Simulation summary

Formula	Symmetry	System	Method	Volume [Å^3/atom]	measured
Bi2Sb2Se3Te3	#160	-	PBE+D3(BJ)	29.7	-
B2NAs	P-6m2	-	r2SCAN+rVV10	13.5	-
Zr4SeTe7	#156	-	rev-vdW-DF2	29.8	-
NbW2MoS8	#156	-	GFN1-xTB (tight binding)	17.0	-
ZrNbP	#62	-1.2% (001) biaxial strain	PET-MAD-S 1.6 (machine-learned potential)	16.9	unstrained ZrNbP (Pnma): volume = 17.08 Å³/atom (diffraction)
TiAl	P-6m2	-	SCAN	16.5	-
ThCr2Si2-type LaCo2P2	#139	collinear AFM, moments changing sign from one (100) plane to the next	PBEsol	15.5	-
chalcopyrite silver gallium sulfide	-	-	LDA	20.6	volume = 21.30 Å³/atom (diffraction)
Al6N5P	#156	-	PBEsol	11.7	-
Ba2ZrSnO6	#123	under uniaxial strain of +0.5% in the [100] direction	r²SCAN	14.6	-
hexagonal lanthanum oxide	#164	-	r2SCAN+D4	16.3	La2O3 (Ia-3): volume = 18.62 Å³/atom (diffraction)
Sc5AlN6	#155	-	PET-OMAD-S (machine-learned potential)	12.6	-
Co3Pt	Pm-3m	at 5 GPa	PBEsol	11.5	-
Zn6PAs3	#166	-	PBEsol	19.3	-
1T-SnSe2	P-3m1	+2.25% uniaxial strain along [11-20]	r2SCAN+rVV10	26.6	unstrained SnSe2 (P-3m1): volume = 25.64 Å³/atom (diffraction)
P2TeO8	#58	-	PET-OMat-S (machine-learned potential)	12.9	-